{"formula": "CsNa2Au3Bi2", "sg": "R-3m, #166", "xc": "AM05", "remark": "doubtful: the gap is so narrow that the bands may be crossed or inverted", "calculated energy band gap [eV]": 0.1}
{"formula": "CsCl-type CoFe", "case": "-1% (111) biaxial strain", "xc": "DFT-r2SCAN", "softest optical mode frequency at q = 0 (negative if unstable) [cm-1]": 277.8}
{"formula": "Cs2NaGaCl6", "sg": "Fm-3m, #225", "xc": "evGW0@r2SCAN", "calculated energy band gap [eV]": 6.1}
{"formula": "CsNa2BN2", "sg": "I4/mmm, #139", "xc": "rev-vdW-DF2", "m_e* [m₀]": 0.36}
{"formula": "AuPd", "sg": "P-6m2, #187", "xc": "DFT-r2SCAN", "remark": "without LO-TO splitting", "maximum zone-center phonon frequency (no LO-TO splitting) [cm-1]": 181}
{"formula": "In3GaAlSb5", "sg": "R3m", "xc": "DFT-PBEsol", "formation enthalpy [eV/atom]": -0.1}
{"formula": "silicon phosphide (SiP)", "sg": "C2/m, #12", "case": "-1.5% strain applied along the [010] axis", "xc": "r2SCAN+D3(BJ)", "V/N [Å^3/atom]": 20, "expt.": "unstrained SiP (Cmc21): volume 20.64 Å³/atom (293 K, diffraction)"}
{"formula": "CoNiHg2", "sg": "P4/mmm, #123", "xc": "DFT-HSE06", "remark": "not the ground state; doubtful", "V/N [Å^3/atom]": 16}
{"formula": "Sn3ZnO4", "sg": "Amm2, #38", "xc": "mBJ", "m_e* [m₀]": 0.39}
{"formula": "IrTeCl", "sg": "P3m1, #156", "xc": "PET-MAD-S 1.6+D3(BJ) (machine-learned potential)", "V/N [Å^3/atom]": 23}
{"formula": "tungsten (W)", "sg": "Im-3m, #229", "case": "+1.5% strain applied along the [110] axis", "xc": "DFT-PBEsol", "N(E) within ~0.2 eV of E_F [states/eV per atom]": 0.468, "average band velocity magnitude at E_F [10⁵ m/s]": 8.153, "directionally averaged bare plasma frequency [eV]": 7.732, "direction-averaged ρλ [10⁻¹⁶ Ω m²]": 8.021, "strain energy [meV atom⁻¹]": 4.057, "longitudinal stress in uniaxial tension (+) or compression (−) [GPa]": 5.529, "expt.": "W (Im-3m): product of resistivity and mean free path 10.1 10⁻¹⁶ Ω m² (film, by Fuchs' model, Fuchs-Sondheimer fit of resistivity against thickness); unstrained W (Im-3m): plasma energy 7 eV (infrared surface-wave interferometry)"}
{"formula": "ordered Zn0.5Cd0.5SnP1.5Sb0.5", "sg": "P1, #1", "xc": "PBE0", "calculated energy band gap [eV]": 1.6}
{"formula": "Co2PdPt5", "sg": "I4/mmm", "case": "-1.2% uniaxial strain along [001]", "xc": "MS0", "remark": "doubtful: the run may have ended in a false, metastable or unconverged electronic or spin state", "total magnetic moment per atom [μB per atom]": 0.6}
{"formula": "LuWN3", "sg": "Ama2, #40", "xc": "DFT-HSE06", "calculated energy band gap [eV]": 2.5}
{"formula": "hexagonal vanadium disilicide", "case": "-1.2% strain applied along the [11-20] axis", "xc": "DFT-r2SCAN", "N(E) within ~0.2 eV of E_F [states/eV per atom]": 0.552, "strain energy [meV atom⁻¹]": 2.258, "longitudinal stress in uniaxial tension (+) or compression (−) [GPa]": -4.804}
{"formula": "ordered Cs0.5Rb0.5HI2", "sg": "I422, #97", "xc": "DFT (LDA)", "calculated energy band gap [eV]": 3.6}